TcCsBr6 [R-3m, #166] by r2SCAN => volume per atom 35 Å³/atom
AlWO4 [Immm, #71], at a pressure of 15 GPa by r2SCAN (remark: doubtful: the cells may differ in a second way, such as a distortion that only some of them made, so their differences needn't come from the stated change) => volume per atom 10 Å³/atom [observed: AlWO4 (C2/m) at ambient pressure: volume 9.78 Å³/atom (diffraction)]
keatite (SiO2), -0.75% [001] uniaxial strain by CHGNet 0.3.0 (machine-learned potential) => volume per atom 15 Å³/atom [observed: unstrained SiO2 (P41212): volume 13.34 Å³/atom (diffraction)]
Al3Rh5 [Cmmm, #65], -0.5% (001) biaxial strain by r2SCAN => volume per atom 13 Å³/atom
Pb2Ir2Mg [Pmmn, #59] by r2SCAN+rVV10+SOC => volume per atom 20 Å³/atom
ZrPbS3 [Pm-3m, #221] by LDA => volume per atom 24 Å³/atom [observed: ZrPbS3 (Pnma): volume 23.63 Å³/atom (diffraction)]
WAl2 [P6422] by PBEsol => volume per atom 15 Å³/atom
ZnPd6Ta [P4/mmm, #123] by HSE06 => volume per atom 15 Å³/atom
Bi3Pd8Sr4Sb [Fmm2, #42], +3% (010) biaxial strain by PBEsol => volume per atom 24 Å³/atom
AgI3 [R-3m, #166], at a pressure of 1.5 GPa by PET-OMAD-S+D3(BJ) (machine-learned potential) => volume per atom 33 Å³/atom
AlPd3 [Pm-3m, #221] by EAM (force field) => volume per atom 15 Å³/atom
Co2C [Pnnm, #58], -0.75% [100] uniaxial strain by PBEsol => volume per atom 9 Å³/atom [observed: unstrained Co2C (Pnnm): volume 9.38 Å³/atom (diffraction)]
SrCa4Bi2O2 [Pmm2] by SevenNet-0+D3(BJ) (machine-learned potential) => volume per atom 25 Å³/atom
MnMoAs [P4/nmm, #129], -3% [100] uniaxial strain by PBEsol => volume per atom 15 Å³/atom
RuTiSi [Pnma, #62] by r2SCAN => volume per atom 14 Å³/atom [observed: RuTiSi (Ima2): volume 14.16 Å³/atom (diffraction)]
SbGaO2Se [P4mm, #99], +1.5% (001) biaxial strain by PBEsol => volume per atom 17 Å³/atom